{"compound": "lutetium oxyhydroxide", "space_group": "Pnma, orthorhombic", "method": "DFT-HSE06", "calculated smallest direct band-gap energy E_g,dir [eV]": 6.13}
{"compound": "Cs2NbI4F2", "space_group": "I4/mmm", "method": "DFT-HSE06", "calculated smallest direct band-gap energy E_g,dir [eV]": 2.72, "calculated E_g (with SOC) [eV]": 2.68}
{"compound": "PtPb2Bi2", "space_group": "P4bm, tetragonal", "method": "r2SCAN+rVV10", "net magnetic moment μ [μ_B/atom]": 0.00}
{"compound": "CaO", "space_group": "P63/mmc", "method": "DFT-r2SCAN", "calculated band gap E_g [eV]": 4.04, "measured": "CaO (Fm-3m): band gap = 6.9 eV (direct, optical)"}
{"compound": "ErMgAu(21-30) surface", "space_group": "P-62m, hexagonal", "method": "DFT-r2SCAN", "surface energy σ [J m⁻²]": 1.20}
{"compound": "Ni3B4", "space_group": "Immm", "system": "(010) surface, no spin", "method": "DFT-PBEsol", "surface energy σ [J m⁻²]": 1.67}
{"compound": "calcium thiosilicate", "space_group": "Pnma, orthorhombic", "method": "the study of doping limits (r2SCAN, against HSE06's band edges)", "upper limit of the Fermi level under n-type doping, measured down from the CBM [eV]": 0.97, "p-type Fermi level limit above E_v [eV]": 0.18}
{"compound": "MnAl7Nb8O31F", "space_group": "Cm", "method": "DFT-r2SCAN", "B_0 [GPa]": 178}
{"compound": "lead selenate", "space_group": "I41/amd, tetragonal", "method": "r2SCAN+rVV10", "cell volume per atom [Å³/atom]": 15.8, "measured": "PbSeO4 (Pnma): volume = 14.37 Å³/atom (diffraction)"}
{"compound": "RuOF2", "space_group": "Cmmm, orthorhombic", "method": "DFT-HSE06", "calculated smallest direct band-gap energy E_g,dir [eV]": 2.25}
{"compound": "LuCo2Sn(110) surface", "space_group": "Fm-3m, cubic", "method": "DFT-r2SCAN", "remark": "on (110), with the saddle 0.19 eV below the gas", "NH3 dissociation barrier starting from the gas-phase molecule at the r2SCAN level [eV]": 0.00}
{"compound": "BaCaCoN2", "space_group": "C2/m, monoclinic", "method": "DFT-r2SCAN", "Wulff shape elongation": 1.04, "ECS flatness": 1.33, "largest {hkl} Wulff area fraction [%]": 31, "⟨γ⟩_Wulff [J m⁻²]": 0.61, "energy of formation of a 5 nm nanocrystal [eV per atom]": -0.563, "Wadell sphericity of the Wulff polyhedron": 0.90}
{"compound": "beta′-TiCu4", "method": "DFT-r2SCAN", "formation energy [eV per atom]": -0.09, "measured": "TiCu4 (Pnma): formation enthalpy = -27.65 kJ/mol (calorimetry)"}
{"compound": "ordered Cd0.5Zn0.5Se0.5S0.5", "space_group": "Pca21, orthorhombic", "method": "r2SCAN+rVV10", "mass density [g/cm³]": 5.07, "decomposition energy ΔE_d (compound minus competing phases) [meV/atom]": 35, "cohesive energy [eV per atom]": 3.01}
{"compound": "VW", "space_group": "Fd-3m, cubic", "method": "DFT-PBEsol", "formation energy [eV per atom]": -0.08}
{"compound": "Ti2TaMoC4", "space_group": "I-4m2", "method": "DFT-r2SCAN", "formation energy [eV per atom]": -0.71}
{"compound": "CaY7Ag2GeSi6As3", "space_group": "R3m", "method": "DFT-r2SCAN", "mass density [g/cm³]": 5.03, "decomposition energy ΔE_d (compound minus competing phases) [meV/atom]": 35, "cohesive energy [eV per atom]": 4.85, "density of states at the Fermi level [per eV per atom]": 0.32}
{"compound": "La12PdBi6Se5", "space_group": "C2/m, monoclinic", "method": "r2SCAN+rVV10", "formation energy [eV per atom]": -1.62}
{"compound": "Sn4Os3O14", "space_group": "Cmmm, orthorhombic", "method": "DFT-r2SCAN", "shear modulus of elasticity [GPa]": 101, "Young's modulus of elasticity [GPa]": 265}
{"compound": "Na3GaO2(O2)", "space_group": "P-1", "method": "DFT-r2SCAN", "cell volume per atom [Å³/atom]": 13.6}
{"compound": "LuSc3As4(100) surface", "space_group": "Pm-3m, cubic", "system": "slab: large", "method": "RPBE", "ΔE_O (RPBE) [eV]": 0.34}
{"compound": "Li3ZnGa2AlS7", "space_group": "P1", "system": "P on S's site", "method": "the study of a defect (r2SCAN+rVV10, against HSE06's band edges, with one trapped carrier's self-interaction removed)", "defect formation energy (DFE) with E_F at the center of the band gap, under defect-favoring growth conditions [eV]": 0.30}
{"compound": "Sr2Ca2GeTe2(110) surface", "space_group": "Fdd2, orthorhombic", "method": "r2SCAN+rVV10", "surface energy σ [J m⁻²]": 0.69}
{"compound": "Cr2Zr2SiO12", "space_group": "Pbcn, orthorhombic", "method": "DFT-r2SCAN", "cell volume per atom [Å³/atom]": 16.4}
{"compound": "SrAgAsO4", "space_group": "Cmcm, orthorhombic", "method": "an optimally tuned hybrid (PBE-based)", "tuned short-range exact-exchange admixture [%]": 42.8, "Wannier function spread (tuning orbital) [Å²]": 1.13}
{"compound": "ordered Ga1.75Al0.25O3", "space_group": "R-3, rhombohedral", "method": "r2SCAN+rVV10", "net magnetic moment μ [μ_B/atom]": 0.00}
{"compound": "orthorhombic Ni3Sb", "method": "DFT-r2SCAN", "cell volume per atom [Å³/atom]": 12.5, "measured": "volume = 13.02 Å³/atom (diffraction)"}
{"compound": "KTmZrSe4", "space_group": "Pnma, orthorhombic", "method": "r2SCAN+rVV10", "formation energy [eV per atom]": -1.82}
{"compound": "CaGe2O5", "space_group": "Pbca, orthorhombic", "method": "DFT-r2SCAN", "net magnetic moment μ [μ_B/atom]": 0.00}
{"compound": "Nb3O7F", "space_group": "Cmmm, orthorhombic", "method": "r2SCAN+rVV10", "formation energy [eV per atom]": -2.99}
{"compound": "WAl6", "space_group": "Cmcm, orthorhombic", "method": "DFT-r2SCAN", "B_0 [GPa]": 105}
{"compound": "InGaZrSn4O13", "space_group": "C2/m", "system": "(101) surface", "method": "DFT-r2SCAN", "surface energy σ [J m⁻²]": 1.17}